{"compound": "Zn4HgTe5", "space_group": "R3m", "method": "DFT (r2SCAN)", "lowest optical phonon at the zone centre (negative if imaginary) [cm⁻¹]": 20.83}
{"compound": "Mg2CdZn2Se5", "space_group": "I-4m2", "method": "DFT-LDA", "energy of formation [eV per atom]": -0.83}
{"compound": "BaSeO3", "space_group": "P21/m", "method": "HSE06+BSE", "binding energy of the lowest direct exciton [eV]": 1.217, "energy of the lowest bright exciton [eV]": 4.040, "refractive index at 589 nm with excitons": 1.911}
{"compound": "YAuAg", "space_group": "Cmcm", "method": "hybrid DFT (HSE06)", "density of states within about 0.2 eV of the Fermi level [states/eV per atom]": 0.488}
{"compound": "La2Zn2PSbO2", "space_group": "P4mm", "system": "uniaxially strained by +3% along [100]", "method": "PET-OMAD-S (machine-learned potential)", "lowest optical phonon at the zone centre (negative if imaginary) [cm⁻¹]": 43.66}
{"compound": "Sn4S2SeTe", "space_group": "C2/m", "method": "DFT (r2SCAN)", "energy of formation [eV per atom]": -0.35}
{"compound": "A15 Ta3Sn", "method": "r²SCAN+SOC", "volume [Å³ per atom]": 18.5, "experimental value": "volume 18.36 Å³/atom (diffraction)"}
{"compound": "Re2Al", "space_group": "I4/mmm", "method": "rSCAN", "volume [Å³ per atom]": 14.2}
{"compound": "Ti2NiAg", "space_group": "P4/mmm", "method": "vdW-DF-cx", "remark": "doubtful: it includes the strain energy of another functional's geometry", "energy of formation [eV per atom]": -0.15}
{"compound": "In2ZrTi", "space_group": "P4mm", "method": "hybrid DFT (HSE06)", "remark": "without LO-TO splitting", "top optical phonon [cm⁻¹]": 237}
{"compound": "HfSnPtSe6", "space_group": "R3", "system": "-1.2% biaxial strain in the (0001) plane", "method": "HSEsol", "calculated smallest direct gap [eV]": 1.888}
{"compound": "Ag4AuSn", "space_group": "C2", "system": "uniaxial strain ∥ [001]: -3.6%, transverse dimensions constant", "method": "PET-MAD-S 1.6 (machine-learned potential)", "energy relative to the unstrained cell [meV/atom]": 11.48, "uniaxial stress, positive in tension [GPa]": -5.860}
{"compound": "Cu2GaScS4", "space_group": "I-42m", "system": "lattice parameters set to Cu2GaAlS4 values", "method": "DFT (r2SCAN)", "static permittivity": 10.4}
{"compound": "AgIrZn2", "space_group": "I-4m2", "method": "DFT (PBEsol)", "elastic constant C13 [GPa]": 145.3, "elastic constant C33 [GPa]": 202.3, "elastic constant C44 [GPa]": 28.53, "Drude plasma energy (mean over directions) [eV]": 5.548, "Drude plasma energy (in the basal plane) [eV]": 5.048, "Drude plasma energy (along c) [eV]": 6.433}
{"compound": "Cu2SnCl6", "space_group": "R3", "method": "RS-DDH", "calculated band gap [eV]": 2.62}
{"compound": "silver metagermanate", "space_group": "Cc", "method": "TASK", "calculated band gap [eV]": 1.47, "experimental value": "Ag2GeO3 (phase not stated): band gap 1.8 eV"}
{"compound": "AgTl2TaO4", "space_group": "Cm", "method": "N12", "remark": "doubtful", "hole mass (harmonic mean over directions) [m_e]": 1.652}
{"compound": "SrCu2Ge", "space_group": "R-3m", "method": "DFT (PBEsol)", "elastic constant C13 [GPa]": 20.20, "elastic constant C33 [GPa]": 91.97, "elastic constant C44 [GPa]": 15.87, "Drude plasma energy (mean over directions) [eV]": 5.043, "Drude plasma energy (in the basal plane) [eV]": 5.654, "Drude plasma energy (along c) [eV]": 3.513}
{"compound": "lithium oxide", "space_group": "Fm-3m", "system": "uniaxially strained by +3% along [001]", "method": "BEEF-vdW", "volume [Å³ per atom]": 8.5, "experimental value": "unstrained Li2O (Fm-3m): volume 8.22 Å³/atom (diffraction)"}
{"compound": "MgHg2Sn2Se5", "space_group": "R3m", "method": "DFT (r2SCAN)", "volume [Å³ per atom]": 24.5}
{"compound": "In4AlP4Sb", "space_group": "Imm2", "method": "DFT (PBEsol)", "remark": "without LO-TO splitting", "top optical phonon [cm⁻¹]": 385}
{"compound": "MgIrZn2", "space_group": "P4/mmm", "method": "DFT (r2SCAN)", "remark": "without LO-TO splitting", "top optical phonon [cm⁻¹]": 320}
{"compound": "Ga2Al3P3Bi2", "space_group": "Imm2", "method": "DFT (PBEsol)", "bulk modulus [GPa]": 63}
{"compound": "kesterite CZTS", "system": "uniaxially strained by +2% along [001]", "method": "DFT (r2SCAN)", "calculated smallest direct gap [eV]": 0.494}